Simulation summary

Task: estimate the DFT (r2SCAN) result for hexagonal Rb2O (space group P6_3/mmc, no. 194).
Answer: V/N 24 Å³/atom
In the lab, Rb2O (Fm-3m) shows a volume of 25.52 Å³/atom (diffraction).

Q: What does DFT (r2SCAN) give for Sr2As2O3Se2 (space group C2/c)?
A: The V/N is 21 Å³/atom.

Q: What does DFT (PBE) give for hexagonal NbRhSb (space group P6_3mc, no. 186)?
A: The V/N is 19 Å³/atom.

Q: What does DFT (r2SCAN) give for trigonal UTi2N2 (space group P-3m1, no. 164)?
A: The V/N is 13 Å³/atom.

Task: estimate the DFT (PBE) result for orthorhombic Ba8Sr5Au4Si2 (space group Immm, no. 71).
Answer: V/N 45 Å³/atom

Task: estimate the DFT (PBE) result for monoclinic CaO2H2 (space group P2_1/c, no. 14).
Answer: V/N 10 Å³/atom
In experiments on CaO2H2 (P-3m1), the volume is 10.84 Å³/atom (83 K, diffraction).

Task: estimate the DFT (r2SCAN) result for monoclinic Si (space group P2_1/m, no. 11).
Answer: V/N 21 Å³/atom
Measurements on Si (Fd-3m) find a volume of 20.02 Å³/atom (298 K, diffraction).

Q: What does DFT (r2SCAN) give for Zr5CuBi3 (space group P63/mcm)?
A: The V/N is 22 Å³/atom.
Measurements on Zr5CuBi3 (P63/mcm) find a volume of 22.81 Å³/atom (293 K, diffraction).

Task: estimate the DFT (r2SCAN) result for orthorhombic BaCu2O4 (space group Cmmm, no. 65).
Answer: V/N 16 Å³/atom

Q: What does DFT (r2SCAN) give for monoclinic Zn(OH)Cl (space group P2_1, no. 4)?
A: The V/N is 16 Å³/atom.

Q: What does HSEsol give for monoclinic Tl2Ge2Se5 (space group C2/c, no. 15)?
A: The V/N is 29 Å³/atom.
In the lab, it shows a volume of 29.15 Å³/atom (diffraction).

Task: estimate the r2SCAN+rVV10 result for In(OH)3 (space group P31m).
Answer: V/N 10 Å³/atom